| Crystal | Space group | Theory | E_form [eV atom⁻¹] | experiment |
|---|---|---|---|---|
| Cd3Ag | No. 59 | r2SCAN | -0.05 | Cd3Ag (P63/mmc): formation enthalpy -20 kJ/mol (298 K) |
| TlScSe2 | R-3m | r2SCAN+rVV10 | -1.46 | - |
| Ti2O3(TeO3) | P21/c | r2SCAN+rVV10 | -2.57 | - |
| W7N | I4/mmm | r2SCAN | 0.08 | - |
| Bi2FeInO6 | R3 | r2SCAN+U | -1.56 | - |
| YZrFe4 | F-43m | r2SCAN | -0.08 | - |
| GaSe | No. 58 | vdW-DF-cx | -0.47 | GaSe (P-6m2): formation enthalpy -159 kJ/mol (298 K) |
| Sc3B4O | No. 166 | r2SCAN | -1.51 | - |
| Ge2SiO6 | No. 136 | r2SCAN | -2.16 | - |
| ordered Ga0.75Al1.25O3 | No. 6 | HSE06 | -2.70 | - |
| ordered W0.75Mo0.25Te2 | No. 194 | r2SCAN+rVV10 | -0.14 | - |
| Na6Ho8O12(O2)3 | P21/c | r2SCAN0 | -2.86 | - |
| CuCs2SbSe4 | No. 70 | r2SCAN | -0.76 | - |
| CdAgRbTe2 | No. 62 | HSE06+D3 | -0.65 | - |
| Ni9Pt | I4/mmm | r2SCAN | 0.14 | Pt0.1Ni0.9 (alloy, Fm-3m): formation enthalpy -2.72 kJ/mol (298 K, solid solution, from solid Pt and Ni) |
| Zn5Ru | No. 87 | PBEsol | -0.11 | - |